ordered AlP$_{0.5}$As$_{0.5}$ (space group R3m, no. 160), (11$\bar{2}$0) slab, 11.9 Å thin film by HSEsol → theoretical smallest direct gap 2.184 eV
Zn2SSe (space group R3m) by revPBE+D3(BJ) → theoretical smallest direct gap 1.603 eV
BiSbTe$_{3}$ (space group R3m, no. 160), atomically thin sheet, 2-layer-thick film by r²SCAN+D4 → theoretical smallest direct gap 0.622 eV
ZnSiO$_{3}$ (space group C2/m, no. 12), (100) slab, 5.9 Å thin film by HSE06@PBE → theoretical smallest direct gap 4.575 eV
MgGeN$_{2}$ (space group P3m1, no. 156), (11$\bar{2}$0) slab, 9.7 Å thin film by PBE+D3(BJ) → theoretical smallest direct gap 0.662 eV; vs measured: MgGeN2 (Pna21): band gap 4.28 eV (film, optical transmittance)
SnPtSSe3 (space group C2/m), sheet, 2 layers by HSE06@PBE → theoretical smallest direct gap 1.512 eV
alpha-MoO$_{3}$ (space group Pnma, no. 62), atomically thin sheet, 2-layer-thick film by vdW-DF2 → theoretical smallest direct gap 2.491 eV; vs measured: MoO3 (orthorhombic alpha-MoO3, Pnma): smallest direct gap 3.2 eV (nanostructure, diffuse reflectance spectroscopy)
rhombohedral LiNbO$_{3}$ (space group R3c, no. 161), (11$\bar{2}$0) slab, 5.1 Å thin film by HSE06@PBE → theoretical smallest direct gap 5.524 eV; vs measured: bulk LiNbO3 (R3c): smallest direct gap 4.3 eV (single crystal, 298 K, direct transition)
CdScInO4 (space group R3m), (11-20) surface, 7.0 Å film by r²SCAN → theoretical smallest direct gap 2.078 eV
Ta2O5 (space group Cmmm), (010) surface, 13.1 Å film by HSE06@PBE → theoretical smallest direct gap 3.882 eV; vs measured: bulk Ta2O5 (Amm2): band gap 4.0 eV (powder, diffuse reflectance)
ordered KCl$_{0.6}$Br$_{0.4}$ (space group R$\bar{3}$m, no. 166), (11$\bar{2}$0) slab, 9.0 Å thin film by PBEsol → theoretical smallest direct gap 4.147 eV
3C-SiC, (110) slab, H-terminated 9.2 Å slab by PBE0@PBE → theoretical smallest direct gap 3.611 eV; vs measured: bulk SiC (cubic, F-43m): smallest direct gap 6.0 eV (300 K)
As$_{2}$O$_{3}$ (space group Fdd2, no. 43), atomically thin sheet, 1 layer thick by HSE06@PBE → theoretical smallest direct gap 5.591 eV; vs measured: bulk As2O3 (monoclinic, P21/c): band gap 4.0 eV
In2AlSb3 (space group P3m1) by PBEsol (remark: doubtful: the gap is so narrow that the bands may be crossed or inverted) → theoretical smallest direct gap 0.122 eV
epsilon-InSe, atomically thin sheet, 2-layer-thick film by HSEsol → theoretical smallest direct gap 1.787 eV; vs measured: InSe (P-6m2): optical gap 2.84 eV (film, 1 layer, 300 K, photoluminescence)
AlGa$_{2}$PAs$_{2}$ (space group Imm2, no. 44), (100) slab, 8.0 Å thin film by HSE06@PBE → theoretical smallest direct gap 2.022 eV